At the DFT-r2SCAN level, As2MnO4 [P4_2/mbc, No. 135] shows a highest spin moment of any atom of 4.510 Bohr magnetons.
At the BLYP level, triclinic NiO6V2 (+2% uniaxial strain along [001]) shows a highest spin moment of any atom of 1.410 Bohr magnetons.
According to vdW-DF-C09, NiO6Ta2 [P-1, No. 2] has a highest spin moment of any atom of 1.534 Bohr magnetons. In the lab, NiO6Ta2 (P42/mnm) shows an ordered moment of 1.6 μB (for Ni, 1.5 K, neutron powder diffraction).
At the PBEsol+U level, IKMgNiO6 [P312, No. 149] shows a highest spin moment of any atom of 1.702 Bohr magnetons.
At the DFT-r2SCAN level, Ag2MnInF7 [Imma] shows a highest spin moment of any atom of 4.590 Bohr magnetons.
At the DFT-PBEsol level, VMnFe4 [P-6m2] (+1.5% biaxial strain in the (0001) plane) (remark: doubtful) shows a highest spin moment of any atom of 2.849 Bohr magnetons, an E_strain of 5.533 meV/atom and an average in-plane normal stress (+ tensile, − compressive) of 5.440 GPa.
At the DFT-PBEsol level, AlCr4CuS8 [F-43m, No. 216] (at 12 GPa) shows a highest spin moment of any atom of 2.624 Bohr magnetons. When AlCr4CuS8 (F-43m) at ambient pressure is measured, the ordered moment is 2.2 μB (for Cr, 2 K, powder neutron diffraction).
According to LAK, C14 Mn2Zr (remark: doubtful) has a highest spin moment of any atom of 1.967 Bohr magnetons.
According to HSE03, CoMgO2 [R-3m, No. 166] has a highest spin moment of any atom of 2.623 Bohr magnetons.
According to DFT (LDA), MoO6Sr2Ti [I4/m, No. 87] (remark: doubtful) has a highest spin moment of any atom of 0.000 Bohr magnetons.
At the PBE+U level, AsF3Fe3O4 [R3, No. 146] shows a highest spin moment of any atom of 3.750 Bohr magnetons.
At the DFT-PBE level, I2Ni [C2/m, No. 12] (-0.8% uniaxial strain along [100]) shows a highest spin moment of any atom of 1.271 Bohr magnetons. As measured, unstrained I2Ni (C2/m) has an ordered moment of 1.6 μB (for Ni, 4.2 K).
According to DFT-PBE, FeGe2Mo2 [Pnnm, No. 58] has a highest spin moment of any atom of 0.000 Bohr magnetons.
According to PBE+U, O7Rb4V2 [C2/m, No. 12] has a highest spin moment of any atom of 0.000 Bohr magnetons.
At the DFT-r2SCAN level, Ba4CrNaO6 [Cmcm, No. 63] shows a highest spin moment of any atom of 2.690 Bohr magnetons.
According to DFT-r2SCAN, CrNiO4 [Cmcm, No. 63] (+1% uniaxial strain along [100]) has a highest spin moment of any atom of 1.586 Bohr magnetons, an E_strain of 0.635 meV/atom and a σ_uniaxial (tensile > 0) of 1.893 GPa.
According to DFT-PBEsol, AlFeN2O8 [C2, No. 5] has a highest spin moment of any atom of 3.838 Bohr magnetons.
According to PBE+U, F2Fe [P4_2/mnm, No. 136] has a highest spin moment of any atom of 3.789 Bohr magnetons. As measured, F2Fe (P42/mnm) has an ordered moment of 4 μB (for Fe, 23 K).
At the DFT-r2SCAN level, CrLiO7P2 [P2_1, No. 4] shows a highest spin moment of any atom of 2.870 Bohr magnetons.
At the MS2 level, cubic F3NiRb shows a highest spin moment of any atom of 1.714 Bohr magnetons.
According to AM05, Cl2H4MnO2 [C2/m, No. 12] has a highest spin moment of any atom of 4.592 Bohr magnetons.
According to DFT-r2SCAN, CuCrO3 [Cc] has a highest spin moment of any atom of 2.810 Bohr magnetons.
According to PBE+U, F6KMnNa [P321, No. 150] has a highest spin moment of any atom of 2.980 Bohr magnetons.
At the DFT-PBEsol level, bixbyite Mn2O3 [Ia-3, No. 206] (-0.75% uniaxial strain along [001]) shows a highest spin moment of any atom of 3.276 Bohr magnetons, an E_strain of 0.324 meV/atom and a σ_uniaxial (tensile > 0) of -1.324 GPa. Experimentally, unstrained Mn2O3 (Pbca) has an ordered moment of 3.3 μB (for Mn, 2 K, neutron powder diffraction).
According to PBEsol+U, Ba2FeNbO6 [P4/mmm] (at 7.5 GPa) has a highest spin moment of any atom of 4.377 Bohr magnetons.
According to DFT (LDA), FeP2S6V [C2, No. 5] (+1% biaxial strain in the (001) plane) has a highest spin moment of any atom of 2.978 Bohr magnetons.
At the DFT (LDA) level, Br3Cl3CoCr [R3, No. 146] shows a highest spin moment of any atom of 2.587 Bohr magnetons and a hole conductivity effective mass (directional harmonic mean) of 3.013 m_e.
At the DFT-PBEsol level, elpasolite F6FeK2Na shows a highest spin moment of any atom of 4.125 Bohr magnetons.
According to DFT (LDA), F3Fe [Pm-3m, No. 221] (+0.8% biaxial strain in the (001) plane) has a highest spin moment of any atom of 4.265 Bohr magnetons, an E_strain of 0.395 meV/atom and an average in-plane normal stress (+ tensile, − compressive) of 0.827 GPa. In experiments on unstrained F3Fe (pyrochlore, Fd-3m), the ordered moment is 3.32 μB (for Fe, neutron diffraction).
According to DFT (LDA), Mo2ReS8Zr [P3m1, No. 156] has a highest spin moment of any atom of 0.160 Bohr magnetons.
At the DFT-PBE level, As7Co12Zr2 [P-6, No. 174] shows a highest spin moment of any atom of 1.010 Bohr magnetons.
At the DFT-PBE level, Cl2Cr [Pnn2, No. 34] shows a highest spin moment of any atom of 3.578 Bohr magnetons. In the lab, Cl2Cr (Pnnm) shows an ordered moment of 3.68 μB (for Cr, 4.2 K).